First-principles data

Cu2MnSn in Fm-3m, (100) surface
functional: r²SCAN
surface energy per unit area: 0.92 J/m2

TmNiSi2 in Cmcm, (110) surface, no spin
functional: r²SCAN
surface energy per unit area: 1.60 J/m2

Rh6Sn3B2Bi2 in No. 189, (0001) slab
functional: r²SCAN
remark: perhaps lowered by a distortion
surface energy per unit area: 0.54 J/m2

WBi2O6 in No. 41
functional: r²SCAN
remark: without LO-TO splitting
highest optical phonon frequency at Γ: 989 1/cm
observed: WBi2O6 (orthorhombic Aurivillius, Pca21): highest zone-centre phonon 816 cm⁻¹ (powder, 300 K, Raman)

K4P2O7 in No. 194
functional: r²SCAN
average volume per atom: 17.3 A^3/atom

TiCu2Te3 in No. 12, wavelength: 500, thickness: 10
functional: r2SCAN+rVV10
solar absorptance α_s (flat surface): 58 %
luminous transmittance in daylight (10 nm film): 31 %
width of the hyperbolic energy window: 0.00 eV
variation of reflectance R with polarisation at 500 nm: 4 points

HfMo2B2 in P4/mbm
functional: the Boltzmann equation for a metal (on r2SCAN's electron-phonon coupling, with PBEsol's spin-orbit correction)
electron λ_mfp (300 K, r2SCAN, any SOC correction applied): 8.4 nm
intrinsic (phonon-limited) resistivity ρ_e-ph at T = 300 K (r²SCAN plus SOC correction, if any): 32.31 uOhm cm
r2SCAN square-wire resistivity ρ (w = 8 nm, T = 300 K, any SOC correction included): 31.1 uOhm cm
Drude scattering time τ at 300 K: 18.2 fs
r2SCAN electrical resistivity anisotropy ratio (max/min, including any SOC correction): 2.29
r2SCAN electron-phonon resistivity at 300 K in the lowest-resistivity direction, including any SOC correction: 20.17 uOhm cm

Ga2Te3 in No. 9
functional: r²SCAN
remark: the doped crystal may be unstable
electron-phonon coupling strength calculated with r2SCAN at a hole concentration of 0.1 per atom: 0.59
r2SCAN ω_ln for hole doping of 0.1 per atom: 4.2 meV
superconducting T_c from an anisotropic r2SCAN calculation at a hole concentration of 0.1 per atom: 1.1 K
r2SCAN T_c for p-type doping of 0.1 holes per atom: 1.0 K

Ho2Pt in Pnma
functional: isotropic Eliashberg theory in r2SCAN
isotropic Eliashberg T_c: 0.5 K

Co5MoTi6 in No. 71, gap: HSE06, wavelength: 193, period: 100, width: 30, height: 150
functional: Meep, on r2SCAN
polarization extinction ratio (PER) of the wire grid at 193 nm: 12.1 dB
WGP transmission T (λ = 193 nm): 30 %

TbNaO2 in No. 141, (100) slab
functional: r²SCAN
remark: 4f levels left out
ionization potential (IP): 4.60 eV

CrTiSi4 in No. 3
functional: r²SCAN
shear modulus: 143 GPa
modulus of elasticity in tension: 331 GPa

ZrTi7N8 in Fm-3m
functional: r2SCAN, for the best-conducting or the mean polarisation
lowest plasmon energy for the most conductive or the average polarisation: 2.75 eV

Bi2CdO2Se2 in P42/nmc
functional: r2SCAN+rVV10
E_form: -0.99 eV per atom

ThNbC2 in R-3m
functional: r2SCAN+rVV10
average volume per atom: 14.5 A^3/atom

MnPbLi4O6 in No. 5
functional: r2SCAN+U
density: 5.51 g/cm3
formation energy with respect to competing phases: 31 meV/atom

LiMnCl3 in C2/m
functional: r²SCAN
net magnetization: 0.00 μ_B/atom

ZrSi2O6 in No. 15
functional: Boltzmann equation in r2SCAN
wave-like tunneling fraction of the lattice thermal conductivity at 300 K from the Boltzmann transport equation with r2SCAN: 4.00 %
κ_L anisotropy (max/min) at 300 K from the r²SCAN phonon BTE: 1.64
lattice thermal conductivity along the least conductive direction at 300 K (BTE, r2SCAN): 7.43 W/mK
mode-averaged phonon linewidth normalized by frequency at 300 K with the r2SCAN meta-GGA: 1.2 %
direction-averaged lattice contribution to the thermal conductivity at 300 K from Boltzmann transport theory at the r2SCAN level: 9.25 W/mK

Pd8InTe2 in P4mm
functional: r²SCAN
density: 10.69 g/cm3
formation energy with respect to competing phases: 43 meV/atom
energy of cohesion: 3.95 eV per atom
density of states at the Fermi energy: 0.68 per eV per atom

CaGeN in No. 164
functional: r²SCAN
E_form: -0.76 eV per atom

ZrLa3O in No. 221
functional: GGA-PBEsol
average volume per atom: 25.0 A^3/atom

1T-PdSe2 in P-3m1, (0001) surface
functional: r²SCAN
E_vac − E_F: 5.30 eV
observed: PdSe2 (puckered pentagonal layered, Pbca): work function 4.88 eV (film, 20 layers, Kelvin probe force microscopy)

Ag2MgGeTe4 in I-4
functional: HSE
theoretical band gap: 1.12 eV

ordered Mg0.75Hg0.25Se in No. 215
functional: HSE
theoretical band gap: 2.33 eV